{"formula": "Zn3CdIr4Rh4Al4", "sg": "P-43m, No. 215", "xc": "r2SCAN meta-GGA", "average volume per atom [Å³/atom]": 14}
{"formula": "Ni2MoGe2Si4", "sg": "C222, No. 21", "xc": "DFT (PBEsol)", "average volume per atom [Å³/atom]": 14}
{"formula": "MgZn2O3", "sg": "P-3m1, No. 164", "case": "biaxially strained by +0.8% in the (0001) plane", "xc": "DFT (PBEsol)", "average volume per atom [Å³/atom]": 10}
{"formula": "B7N3As2Sb2", "sg": "R3m, No. 160", "xc": "r2SCAN meta-GGA", "average volume per atom [Å³/atom]": 12}
{"formula": "Y2Al3BN6", "sg": "R3, No. 146", "xc": "r2SCAN meta-GGA", "average volume per atom [Å³/atom]": 13}
{"formula": "ScCrW4", "sg": "Cm, No. 8", "case": "1.5 GPa", "xc": "HSE06 hybrid DFT", "average volume per atom [Å³/atom]": 16}
{"formula": "Sc3RuIr2Al3", "sg": "P-62m", "case": "-3.6% uniaxial strain along [0001]", "xc": "DFT-LDA", "average volume per atom [Å³/atom]": 16}
{"formula": "normal spinel Mg2TiO4", "sg": "Fd-3m", "xc": "DFT-LDA", "average volume per atom [Å³/atom]": 10}
{"formula": "SrCuMnGe2", "sg": "C2, No. 5", "xc": "DFT (PBEsol)", "remark": "not the ground state", "average volume per atom [Å³/atom]": 18}
{"formula": "TaWRh4Ni2", "sg": "Amm2, No. 38", "xc": "PET-OMat-S (machine-learned potential)", "average volume per atom [Å³/atom]": 14}
{"formula": "pyrite-type GeN2", "xc": "DFT (PBEsol)", "average volume per atom [Å³/atom]": 9}
{"formula": "UNiP2", "sg": "P4/nmm", "case": "+1.5% biaxial strain in the (001) plane", "xc": "PET-OMat-S (machine-learned potential)", "average volume per atom [Å³/atom]": 16}
{"formula": "Y3Cu4Ge4", "sg": "Immm", "xc": "HISS", "average volume per atom [Å³/atom]": 18}
{"formula": "C4H5IN2O", "sg": "P-1", "case": "-4.5% biaxial strain in the (010) plane", "xc": "r2SCAN+D3(BJ)-ATM", "average volume per atom [Å³/atom]": 11, "lab value": "unstrained C4H5IN2O (P-1): volume 12.42 Å³/atom (296 K, diffraction)"}
{"formula": "PtNi2Al4", "sg": "R-3m, No. 166", "xc": "r2SCAN meta-GGA", "average volume per atom [Å³/atom]": 15}
{"formula": "ZrTe2", "sg": "R-3m, No. 166", "xc": "rev-vdW-DF2", "average volume per atom [Å³/atom]": 31}
{"formula": "SrPd2AsP3", "sg": "Imm2", "case": "-0.8% biaxial strain in the (010) plane", "xc": "mBEEF", "average volume per atom [Å³/atom]": 20}
{"formula": "CrHfCN", "sg": "I-4m2, No. 119", "xc": "r2SCAN meta-GGA", "average volume per atom [Å³/atom]": 11}
{"formula": "Zn3Al2S5Se", "sg": "R3, No. 146", "case": "biaxially strained by +1% in the (0001) plane", "xc": "DFT (PBEsol)", "average volume per atom [Å³/atom]": 21}
{"formula": "CdAsP", "sg": "C2, No. 5", "case": "2 GPa", "xc": "r2SCAN meta-GGA", "average volume per atom [Å³/atom]": 21}
{"formula": "TaIrGe", "sg": "P-43m, No. 215", "xc": "r2SCAN meta-GGA", "average volume per atom [Å³/atom]": 19}
{"formula": "Mg6GaAl", "sg": "P4/mmm", "xc": "HSEsol", "average volume per atom [Å³/atom]": 20}
{"formula": "K2Hf2O5", "sg": "C2/m, No. 12", "xc": "r2SCAN meta-GGA", "average volume per atom [Å³/atom]": 18}
{"formula": "Ti2SiGeO8", "sg": "I-4m2", "xc": "HSE06 hybrid DFT", "average volume per atom [Å³/atom]": 10}
{"formula": "MgCd2Sn2Se5", "sg": "R-3m, No. 166", "case": "R-3m configuration, 20% heteroatomic pairs", "xc": "DFT (PBEsol)", "average volume per atom [Å³/atom]": 24}
{"formula": "Ge7C", "sg": "Pmm2, No. 25", "xc": "MS0", "remark": "doubtful: the cell isn't fully relaxed", "average volume per atom [Å³/atom]": 20}
{"formula": "reidite (ZrSiO4)", "sg": "I41/a", "case": "at 16 GPa", "xc": "MS-PBEl", "average volume per atom [Å³/atom]": 9, "lab value": "ZrSiO4 (I41/a) at ambient pressure: volume 9.81 Å³/atom (diffraction)"}
{"formula": "Ta4Ru2NiAl9", "sg": "P4mm, No. 99", "case": "biaxially strained by -1.5% in the (001) plane", "xc": "DFT (PBEsol)", "average volume per atom [Å³/atom]": 15}
{"formula": "Ti2Ir2In", "sg": "P4/mbm, No. 127", "xc": "DFT (PBEsol)", "average volume per atom [Å³/atom]": 16}
{"formula": "Ag3TlHfS4", "sg": "P-43m", "xc": "PET-OMAD-S (machine-learned potential)", "average volume per atom [Å³/atom]": 26}
{"formula": "Ag2HgGeTe2S2", "sg": "C2, No. 5", "xc": "r2SCAN meta-GGA", "average volume per atom [Å³/atom]": 27}
{"formula": "NbW2Mo4", "sg": "C2/m, No. 12", "xc": "DFT (PBEsol)", "average volume per atom [Å³/atom]": 16}